First-principles data

Experimentally, TaS2 (Fmm2) has a volume of 35.06 Å³/atom (diffraction). According to r²SCAN+rVV10, tantalum disulfide (TaS2) in #166 has a V/N of 20 Å^3/atom.

As measured, unstrained LiNbO3 (R3c) has a smallest direct gap of 3.8 eV (single crystal, optical absorption). According to GW (G₀W₀@HSE06), ferroelectric LiNbO3 in R3c (+1% biaxial strain in the (11-20) plane, other dimensions held) has a theoretical minimum vertical band gap of 5.707 eV.

According to r2SCAN, CaTi2O5 in #5 has a formation energy of -3.4 eV per atom.

Experiment gives TiNi (P21/m) a volume of 13.68 Å³/atom (diffraction). According to HSE06, nitinol (TiNi) in #62 has a V/N of 13 Å^3/atom.

At the SG4 level, SnGe3S2Se2 in #160 ((0001) in-plane biaxial strain of -1%) shows an E_strained − E_unstrained of 1.464 meV atom⁻¹ and a mean in-plane stress (negative in compression) of -1.038 GPa.

According to optB88-vdW, TiCuPt in #194 (at the lattice parameters of TiIrPt) has a density of states within about 0.2 eV of the Fermi energy of 0.788 states/eV per atom.

At the PET-OMat-S+D3(BJ) (machine-learned potential) level, HfTiZr2S2Se6 in #1 shows a modulus of rigidity (Hill average) of 27.89 GPa, an E_Hill of 67.85 GPa, a highest zone-center phonon frequency of the computed cell of 313.1 cm-1 and a νH of 0.216.

Experimentally, unstrained PtSb2 (Pa-3) has a volume of 22.28 Å³/atom (diffraction). At the SevenNet-0 (machine-learned potential) level, pyrite-type PtSb2 in Pa-3 (-0.75% biaxial strain in the (001) plane) shows a V/N of 23 Å^3/atom.

At the BLYP level, K4Pd2SO5 in #8 shows a theoretical band gap of 0.7 eV.

According to HSE06, LiZn2AlSe4 in #121 (remark: without LO-TO splitting) has a highest Γ-point phonon frequency of 368 cm-1.

At the HSE06 level, Ta2NbPd in P4/mmm shows a wavenumber of the lowest-lying optical phonon at the Brillouin zone centre (negative if imaginary) of 90.14 cm-1.

According to PBEsol, D1a MoNi4 ((001) in-plane biaxial strain of +1.5%) has a density of states within about 0.2 eV of the Fermi energy of 1.007 states/eV per atom, an E_strained − E_unstrained of 3.957 meV atom⁻¹ and a mean in-plane stress (negative in compression) of 3.839 GPa.

At the HSE06 level, B6AlP5As2 in R3m shows a density of states within about 0.4 eV of the Fermi energy of 0.106 states/eV per atom.

According to r2SCAN, CaNi3Al2 in #191 has a density of states within about 0.2 eV of the Fermi energy of 0.317 states/eV per atom, a polarization-averaged intraband plasma energy of 4.987 eV, an ωp (basal plane) of 2.694 eV, an intraband plasma frequency ωp (E ∥ c) of 7.751 eV, a ρ0λ averaged over transport directions of 14.60 10⁻¹⁶ Ω m² and a product of resistivity and electron mean free path in the ab plane of 37.16 10⁻¹⁶ Ω m².

At the r²SCAN+D3(BJ) level, Sb2As2TeSe5 in #8 shows a mass per unit volume of 5.634 g/cm^3, a mean NN distance of 2.607 Å, a lattice parameter along the a axis of 13.99 Å, a lattice constant b of 3.917 Å, a unit-cell parameter c of 9.927 Å and a β angle of the conventional unit cell of 96.98 degrees.

At the HSE06 level, CoAuIn4 in #123 shows a V/N of 21 Å^3/atom.

At the PBEsol level, Rb5ClI4 in Immm shows a mean electronic dielectric constant ε∞ of 2.792 and a directionally averaged long-wavelength refractive index of 1.671.

Measurements on unstrained Fe3Ge (P63/mmc) find a volume of 12.21 Å³/atom (diffraction). At the r2SCAN level, L12 Fe3Ge ((001) in-plane biaxial strain of -0.8%) shows a V/N of 12 Å^3/atom.

According to HSE06, ZnIn2Cl4 in C2/m (remark: doubtful: it includes the strain energy of another functional's geometry) has a formation energy of -1.0 eV per atom.

According to PET-OMat-S (machine-learned potential), SrCuSn2Si in I4mm has a V/N of 24 Å^3/atom.

At the PBEsol level, CaPb2SnTe4 in #123 ((001) in-plane biaxial strain of -2.4%) shows an E_strained − E_unstrained of 16.35 meV atom⁻¹ and a mean in-plane stress (negative in compression) of -3.593 GPa.

According to HSE06, YZr2B6 in #191 has a density of states within about 0.2 eV of the Fermi energy of 0.145 states/eV per atom.

According to GFN1-xTB (tight binding), AlB7N8 in #156 ((0001)-plane biaxial strain: +1%, cell clamped out of plane) has a theoretical band gap of 0.8 eV.

According to PBEsol, In5N2P2As in #160 ((0001)-plane biaxial strain: +2.4%, cell clamped out of plane) has a wavenumber of the lowest-lying optical phonon at the Brillouin zone centre (negative if imaginary) of 34.40 cm-1.

At the r2SCAN level, Ag2Cu2TiTe4 in #121 ((001) in-plane biaxial strain of -1.5%) shows a wavenumber of the lowest-lying optical phonon at the Brillouin zone centre (negative if imaginary) of 43.86 cm-1.

According to PBEsol, SrCaHf2O6 in Pmc21 (remark: without LO-TO splitting) has a highest Γ-point phonon frequency of 789 cm-1.

At the r2SCAN level, Al4NP2As in #6 shows a formation energy of -0.7 eV per atom.

At the r2SCAN level, La2Al2TeSe3 in #6 shows a theoretical band gap of 0.5 eV.

According to rVV10, Bi2Br4ICl in Cm has a CBM effective mass of 0.61 m₀.

At the PBEsol level, Lu2ScZrP4 in #10 shows a density of states within about 0.2 eV of the Fermi energy of 0.217 states/eV per atom, a modulus of rigidity (Hill average) of 76.52 GPa, an E_Hill of 186.6 GPa, a νH of 0.219, a polycrystalline longitudinal sound velocity of 5.647 km/s and a polycrystalline transverse sound velocity of 3.386 km/s.

Experimentally, unstrained InTaO4 (P2/c) has a highest zone-centre phonon of 829 cm⁻¹ (powder, Raman scattering). At the r2SCAN level, monoclinic indium tantalate ((001) in-plane biaxial strain of -0.5%) (remark: without LO-TO splitting) shows a highest Γ-point phonon frequency of 827 cm-1.

According to PBEsol, Na2InGaH4 in #38 (uniaxially strained by +1.6% along [001]) has a theoretical minimum vertical band gap of 0.963 eV.